Calculated properties

When orthoferrite samarium ferrite is calculated with r²SCAN+D3, the a-axis length is 5.609 Å, the b-axis length is 7.671 Å and the c lattice constant is 5.356 Å. Experiment gives it a = 5.592, b = 7.708, c = 5.399 Å (296 K, diffraction, on the paper's own axes).

When modified-fluorite ruthenia is calculated with r²SCAN+D4, the a-axis length is 4.838 Å. Measurements on it find a = 4.859 Å (time-of-flight neutron powder diffraction).

When AlHLiO₅P [P1̄, No. 2] is calculated with PBE+D3, the a-axis length is 5.032 Å, the b-axis length is 5.216 Å, the c lattice constant is 7.044 Å, the unit cell angle ∠(b, c) is 106.52 deg, the β is 109.16 deg and the γ is 98.10 deg. As measured, it has a = 5.18, b = 7.15, c = 5.04 Å (triclinic montebrasite, structure determination from earlier work, on the paper's own axes).

We ran optB88-vdW on HgPt [P4/mmm, No. 123] and found that its a-axis length is 3.027 Å and its c lattice constant is 3.957 Å. When it is measured, a = 2.971, c = 3.825 Å (diffraction).

When RuB2-type osmium diboride is calculated with LDA, the a-axis length is 2.845 Å, the b-axis length is 4.641 Å and the c lattice constant is 4.042 Å. Measurements on it find a = 4.685, b = 2.873, c = 4.077 Å (orthorhombic, powder XRD, on the paper's own axes).

When CsCl-type CuY is calculated with HSE06, the a-axis length is 3.493 Å. Measurements on it find a = 3.476 Å (CsCl type, 298 K).

We ran rVV10 on GaZr₂ [I4/mcm, No. 140] and found that its a-axis length is 6.748 Å and its c lattice constant is 5.468 Å. In experiments on it, a = 6.712, c = 5.443 Å (CuAl2 type).

We ran LAK on tetragonal thallium indium telluride and found that its a-axis length is 8.979 Å and its c lattice constant is 7.465 Å. As measured, it has a = 8.494 Å.

We ran vdW-DF3-opt2 on LaNiC2 [Amm2] and found that its a-axis length is 3.959 Å, its b-axis length is 4.545 Å and its c lattice constant is 6.107 Å. As measured, LaNiC2 (Amm2) has a = 3.956, b = 4.563, c = 6.204 Å (on the paper's own axes).

We ran HSE06+D3 on double perovskite NbO₆Sr₂Yb and found that its a-axis length is 5.724 Å, its b-axis length is 5.782 Å, its c lattice constant is 9.915 Å and its β is 125.07 deg. In the lab, it shows a = 5.79, b = 5.817 Å (295 K, neutron powder diffraction, on the paper's own axes).

When Y-124 (Ba₂YCu₄O₈) [Cmmm, No. 65] is calculated with rVV10, the a-axis length is 3.929 Å, the b-axis length is 27.439 Å and the c lattice constant is 3.879 Å. As measured, it has a = 3.869 Å (powder XRD, on the paper's own axes).

We ran PBEsol on potassium enneahydridorhenate (K₂ReH₉) [P6̄2m, No. 189] and found that its a-axis length is 9.444 Å and its c lattice constant is 5.487 Å. As measured, it has a = 9.61, c = 5.51 Å (single crystal, X-ray diffraction).

When dicesium chromate (Cs₂CrO₄) [Pnma, No. 62] is calculated with PBE+D3, the a-axis length is 8.466 Å, the b-axis length is 6.326 Å and the c lattice constant is 11.280 Å. As measured, it has a = 8.363, b = 6.226, c = 11.135 Å (diffraction, on the paper's own axes).

When I₃KO₁₃V₂ [Ima2, No. 46] is calculated with rev-vdW-DF2, the a-axis length is 13.845 Å, the b-axis length is 10.227 Å and the c lattice constant is 7.923 Å. Experimentally, it has a = 14.136, b = 10.201, c = 8.064 Å (293 K, diffraction, on the paper's own axes).

When rhombohedral dibismuth triselenide is calculated with r²SCAN-L, the a-axis length is 4.170 Å and the c lattice constant is 30.186 Å. Measurements on it find a = 4.14 Å.

We ran PBEsol on schreibersite (triiron phosphide) and found that its a-axis length is 8.896 Å and its c lattice constant is 4.313 Å. In experiments on Fe3P (I-4), a = 9.1, c = 4.45 Å (tetragonal).

We ran PBE+D3 on RuSe2 [Pa-3] and found that its a-axis length is 5.937 Å. In experiments on it, a = 5.934 Å (pyrite).

When orthorhombic YFeO3 [Pnma] is calculated with BEEF-vdW, the a-axis length is 5.667 Å, the b-axis length is 7.700 Å and the c lattice constant is 5.313 Å. When it is measured, a = 5.603, b = 7.641, c = 5.296 Å (powder XRD, on the paper's own axes).

We ran optB86b-vdW on sodium trihydrogen selenite (NaH₃Se₂O₆) [P2₁/c, No. 14] and found that its a-axis length is 5.766 Å, its b-axis length is 4.770 Å, its c lattice constant is 11.608 Å and its β is 118.59 deg.

When Hg₃Te₄Tl₂ [C2/c, No. 15] is calculated with rVV10, the a-axis length is 12.981 Å, the b-axis length is 7.610 Å, the c lattice constant is 14.078 Å and the β is 118.16 deg.

When mullite-type BiMn₂O₅ is calculated with r2SCAN, the a-axis length is 7.538 Å, the b-axis length is 8.557 Å and the c lattice constant is 5.736 Å. As measured, BiMn2O5 (Pbam) has a = 7.53, b = 8.528, c = 5.754 Å (orthorhombic Pbam, phase P1 (magnetic ground state), 10 K, synchrotron powder XRD, on the paper's own axes).

When Na2In2GeSe6 [Cc] is calculated with PBEsol, the a-axis length is 12.606 Å, the b-axis length is 8.233 Å, the c lattice constant is 12.799 Å and the β is 108.79 deg.

We ran r²SCAN+D4 on strontium dinitrate (Sr(NO₃)₂) [Pa3̄, No. 205] and found that its a-axis length is 7.732 Å. In the lab, it shows a = 7.81 Å (diffraction).

When rutile-type iridium(IV) oxide is calculated with r²SCAN0, the a-axis length is 4.469 Å and the c lattice constant is 3.140 Å. When IrO2 (P42/mnm) is measured, a = 4.499, c = 3.146 Å (rutile).

We ran revPBE+D3 on PbVO2(SeO3)F [Pbca] and found that its a-axis length is 8.175 Å, its b-axis length is 13.107 Å and its c lattice constant is 9.914 Å. Measurements on it find a = 8.147, b = 13.026, c = 9.812 Å (293 K, diffraction, on the paper's own axes).

We ran HSE06 on rock-salt NaF [Fm-3m] and found that its a-axis length is 4.642 Å. As measured, it has a = 4.62 Å (298 K, x-ray diffraction).

When monoclinic tungstia [P2₁/c, No. 14] is calculated with BEEF-vdW, the a-axis length is 7.447 Å, the b-axis length is 7.718 Å, the c lattice constant is 10.872 Å and the β is 133.12 deg. In experiments on it, a = 7.297, b = 7.528, c = 7.68 Å (monoclinic, powder, P21/n setting, XRD Rietveld refinement, on the paper's own axes).

We ran LDA on Ce3Al [P63/mmc] and found that its a-axis length is 6.495 Å and its c lattice constant is 5.177 Å. When it is measured, a = 7.04, c = 5.451 Å (α, hexagonal).

When niobium tin carbide MAX phase is calculated with r²SCAN0, the a-axis length is 3.246 Å and the c lattice constant is 13.654 Å. When it is measured, a = 3.245, c = 13.77 Å (hexagonal H-phase (Cr2AlC type, MAX phase), ceramic, powder X-ray diffraction).

We ran B3LYP on Ag2MoO4 [Fd-3m] and found that its a-axis length is 9.506 Å. In the lab, Ag2MoO4 (Fd-3m) shows a = 9.26 Å (spinel).

When Bi4Si3O12 [I-43d] is calculated with PBE, the a-axis length is 10.457 Å. In the lab, it shows a = 10.294 Å (eulytite).

We ran SCAN on CsCl-type RhSc and found that its a-axis length is 3.198 Å. As measured, RhSc (Pm-3m) has a = 3.206 Å (experimental lattice constant quoted from earlier work).